crystal	symmetry	system	method	remark	result	experiment
triclinic Cu4P3S4	P-1, no. 2	-	M08-SO	-	calculated band gap 4.5 eV	-
rhombohedral Al5As2Sb3	R-3m, no. 166	+2% uniaxial strain parallel to [0001]	r2SCAN meta-GGA	-	density of states within about 0.2 eV of the Fermi level 0.352 states/eV per atom; energy relative to the unstrained cell 2.656 meV/atom; uniaxial stress, positive in tension 1.915 GPa	-
triclinic Cu2InAlS2Se2	P1, no. 1	-	HSE06 hybrid DFT	-	longest distance from Al to its first shell of neighbours 2.401 Å	-
orthorhombic LaTaN2O	Fmmm, no. 69	relaxed from Fmmm	r2SCAN meta-GGA	-	onset of strong absorption (10 per μm) 1.827 eV; reflectance at 589 nm 30.92 %; refractive index at 589 nm 3.339; extinction coefficient at 589 nm 0.713; refractive index at 193 nm 2.228; extinction coefficient at 193 nm 1.079	-
tetragonal FeGe2	P4/mmm, no. 123	collinear AFM, moments changing sign from one (110) plane to the next	r2SCAN meta-GGA	-	density of states within about 0.4 eV of the Fermi level 0.535 states/eV per atom; largest spin moment on one atom 2.072 μB; energy relative to the ferromagnetic start 11.33 meV per Fe atom	FeGe2 (tetragonal Al2Cu type, I4/mcm): ordered moment = 1.2 μB (for Fe)
tetragonal RhCo2Ru2Al5	P4/mmm, no. 123	-	r2SCAN meta-GGA	-	energy of formation -0.7 eV per atom	-
rhombohedral Lu3MnFeSb3O14	R-3m, no. 166	-	r2SCAN meta-GGA	not the ground state	density of states within about 0.4 eV of the Fermi level 0.135 states/eV per atom; spin polarisation near the Fermi level -90.82 %; largest spin moment on one atom 4.518 μB	-
tetragonal Pb2Cd2S3Te	P4mm, no. 99	-	r2SCAN meta-GGA	-	lattice constant a 4.311 Å; lattice constant c 11.45 Å; density 6.738 g/cm³; mean distance to the nearest neighbour 2.634 Å	-
orthorhombic TiRuCoAl	Pmmm, no. 47	-	DFT-LDA	-	volume 12 Å³ per atom	-
RbReO3Cl	P21/m	-	MACE-MPA-0 (machine-learned potential)	doubtful: it relaxed to a cell whose proportions differ from the given one's by over 8%	volume 23 Å³ per atom	-
hexagonal Hf3PtCu2Zn3	P-62m, no. 189	-	TM	-	volume 16 Å³ per atom	-
rhombohedral Ga7P2Bi2Sb3	R3m, no. 160	at 6 GPa	r2SCAN meta-GGA	-	lattice constant a 4.119 Å; lattice constant c 70.99 Å; density 6.366 g/cm³; mean distance to the nearest neighbour 2.475 Å; shortest distance from Sb to its first shell of neighbours 2.546 Å; longest distance from Sb to its first shell of neighbours 2.594 Å	-
trigonal In3LaAs2	P-3m1, no. 164	-	GGA-PBEsol	-	density of states within about 0.2 eV of the Fermi level 0.519 states/eV per atom	-
orthorhombic Ba3SnF2	Cmcm, no. 63	at 1 GPa	HSE06 hybrid DFT	-	calculated smallest direct gap 1.390 eV; median energy of the optical transitions 2.575 eV	-
orthorhombic Re13Fe3	Amm2, no. 38	-	vdW-DF2	doubtful: it includes the strain energy of another functional's geometry	energy of formation 0.2 eV per atom	-
VRhAuZn	I-4m2	-	PET-OMat-S (machine-learned potential)	-	energy of formation -0.2 eV per atom	-
monoclinic Ni3Sn4	C2/m, no. 12	-1.2% uniaxial strain parallel to [100]	HSE06 hybrid DFT	doubtful: the average over energy may be far from the value at the Fermi level itself, and can even change the other way	density of states within about 0.2 eV of the Fermi level 0.313 states/eV per atom	-
Lu3Ru2Al	P4/mmm	-3.6% biaxial strain in the (001) plane, other dimensions held	PET-OMAD-S (machine-learned potential)	-	energy relative to the unstrained cell 41.81 meV/atom; mean in-plane stress, positive in tension -10.51 GPa	-
monoclinic Pd2PtCd2S8	C2/m, no. 12	-	SG4	doubtful	mean electron mass 0.61 electron masses	-
triclinic C2H8FNOGe	P-1, no. 2	at 4.5 GPa	HSE06+BSE	-	binding energy of the lowest direct exciton 1.473 eV; energy of the lowest bright exciton 4.797 eV; refractive index at 589 nm with excitons 1.784	-
Ni2Ag2In5Bi	P3m1	-1.5% biaxial strain in the (0001) plane	HSE06 hybrid DFT	doubtful	energy relative to the unstrained cell 2.860 meV/atom	-
RuGaCl6	R-3	-	GGA-PBEsol	-	energy of formation -0.8 eV per atom	-
rhombohedral TaCoSi	R-3m, no. 166	-	SevenNet-l3i5 (machine-learned potential)	-	lowest optical phonon at the zone centre (negative if imaginary) 122.1 cm⁻¹	-
hexagonal Co4NiCu	P-6, no. 174	-	DFT-LDA	-	energy of formation 0.1 eV per atom	-